We ran PBEsol on Li-site Mg (Mg_{Li}) in NaLiNb2O6 (R3, #146) (sublattice concentration 1/4) and found that its length of lattice vector a is 5.333 Å, its lattice parameter c is 13.79 Å, its average distance from the dopant site to its 6 nearest neighbors is 2.152 Å and its relative change in volume per atom is -0.197 %.
We ran PET-OMat-S (machine-learned potential) on TiCoPtAl (Pmmm, #47) and found that its bulk modulus B0 is 173 GPa.
We ran r2SCAN+D3(BJ) on a 2D slab of NbWS2Se2 (Cm, #8) (3 ML) (remark: doubtful) and found that its work function Φ is 5.6 eV.
When NiCuZn2(110) (P4/mmm, #123) (7.7 Å thin film) is calculated with PBE, the ⟨dNN⟩ is 2.499 Å, the separation of the film's two opposite outermost atomic planes is 5.922 Å and the shortest interatomic distance d_min is 2.433 Å.
When a sheet of SnSSe (P63mc) (2 layers) is calculated with optB86b-vdW (remark: doubtful), the VBM depth below vacuum is 6.5 eV.
When Zr2Br3Cl5 (P1, #1) is calculated with TPSS (remark: doubtful: it includes the strain energy of another functional's geometry), the mixing energy relative to ZrCl4 and ZrBr4 in the P2/c structure is 0.342 meV atom⁻¹.
We ran PBE on NaCl-type calcium monoselenide(110) (6.3 Å thin film) and found that its γ_surf is 0.8 J m-2.
When a 2D slab of MgSn3O4 (Cm, #8) (1L) is calculated with PBE+D3(BJ), the calculated Eg (direct) is 0.378 eV.
When a 2D slab of 2H-WSSe (2 ML) is calculated with HSE06@PBE (remark: doubtful), the conduction band minimum below the vacuum level is 2.9 eV.
When Cs2LiLaCl6 (I4/mmm) is calculated with HSE06@PBE (remark: doubtful: the result may have an error that comes from the set-up or the analysis), the calculated band-gap energy is 8.3 eV.
We ran rSCAN on δ-niobium mononitride and found that its density of electronic states g(E) within roughly 0.4 eV on either side of the Fermi level is 0.453 states/eV per atom.
We ran LAK on Na2Mg2SbP (Cm, #8) and found that its conduction-band effective mass is 0.20 m_e.
We ran PBEsol on NiBi2(001) (C2/m, #12) (10.9 Å thin film) and found that its density of electronic states g(E) within roughly 0.2 eV on either side of the Fermi level is 0.518 states/eV per atom.
When In2GaAlN4 (Pm) is calculated with PET-OMAD-S (machine-learned potential), the formation energy from the elements is -0.5 eV per atom.
When neutral interstitial H (H_{i}) in rock-salt yttrium monobismuthide (Fm-3m, #225) (yttrium-rich, 32 atoms/cell) is calculated with MACE-MPA-0 (machine-learned potential), the energy of formation is 0.6 eV.
When Ga substituting for Si in Zr2SiGe (Pmn21) (12.5% Ga) is calculated with r2SCAN, the density of electronic states g(E) within roughly 0.4 eV on either side of the Fermi level is 0.299 states/eV per atom.
When a sheet of MoSeTe (P-3m1) (3 layers) is calculated with rev-vdW-DF2 (remark: doubtful), the VBM depth below vacuum is 5.1 eV.
When HfZrTi2O8 (P2, #3) is calculated with PBE, the average high-frequency dielectric constant is 5.824 and the static refractive index n(0) averaged over directions is 2.413.
We ran PBE on LuRuB4(010) (Pbam, #55) (5.7 Å thin film) and found that its γ_surf is 2.9 J m-2.
We ran r2SCAN on anti-CdCl2-type cesium monoxide(11-20) (8.2 Å thin film) and found that its ⟨dNN⟩ is 2.656 Å, its separation of the film's two opposite outermost atomic planes is 6.701 Å and its shortest interatomic distance d_min is 2.597 Å.
When S-site Bi (Bi_{S}) (site 3 of 5) in Cd3Zn3S5Se (P3m1, #156) (sublattice concentration 1/15) is calculated with HSE06 (remark: doubtful), the total spin moment per cell is 0.000 μ_B and the largest single-site spin moment (m_max) is 0.000 μ_B.
When TaW3S4Se4 (P3m1, #156) is calculated with LDA, the density of electronic states g(E) within roughly 0.4 eV on either side of the Fermi level is 0.191 states/eV per atom.
We ran r2SCAN+rVV10 on the (10-10) surface of NiAl (R-3m) (8.7 Å film) and found that its work function Φ is 4.5 eV. As measured, NiAl (Pm-3m) has a work function of 4.8 eV (single crystal, (110) face).
When neutral interstitial N (N_{i}) in NbVN2 (Pmm2, #25) (32-atom supercell, referenced to the pure elements) is calculated with MACE-MPA-0 (machine-learned potential), the energy of formation is 1.7 eV.
When cubic sodium tetraselenoantimonate is calculated with PBE0@PBE (remark: doubtful), the calculated width of the largest electronic gap close to EF is 2.525 eV.
When WGeSi(010) (Cmcm, #63) (8.1 Å thin film) is calculated with PBE, the density of electronic states g(E) within roughly 0.2 eV on either side of the Fermi level is 0.601 states/eV per atom.
When Mg4SnSiO8 (F-43m, #216) is calculated with HSE06@PBE, the calculated width of the largest electronic gap close to EF is 4.766 eV and the calculated energy gap between occupied and unoccupied states is 4.766 eV.
When double perovskite strontium nickel molybdate (I4/m, #87) is calculated with r2SCAN, the calculated width of the largest electronic gap close to EF is 1.560 eV and the calculated energy gap between occupied and unoccupied states is 1.560 eV. Experiment gives Sr2NiMoO6 (I4/m) a band gap of 2.1 eV (nanostructure, optical absorption).
When a neutral Zn antisite on the Ti site (Zn_{Ti}) in CsCl-type TiZn (periodic cell with 32 atoms) is calculated with PBE, the calculated energy gap between occupied and unoccupied states is 0.000 eV.
When the (110) surface of rock-salt SrTe (Fm-3m) (7.0 Å film) is calculated with PBE, the conduction band minimum below the vacuum level is 2.8 eV. In experiments on SrTe (Fm-3m), the electron affinity is 2.4 eV (temperature dependence of conductivity and thermionic emission).
We ran HSE03 on CdInGaSe4 (I-4, #82) (remark: doubtful: it includes the strain energy of another functional's geometry) and found that its mixing energy relative to CdIn2Se4 and CdGa2Se4 in the I-4 structure is 0.867 meV atom⁻¹.
When HfZrNb2N4 (Pmm2, #25) is calculated with PET-MAD-S 1.6 (machine-learned potential), the mixing energy relative to HfNbN2 and ZrNbN2 in the P-6m2 structure is -1.086 meV atom⁻¹.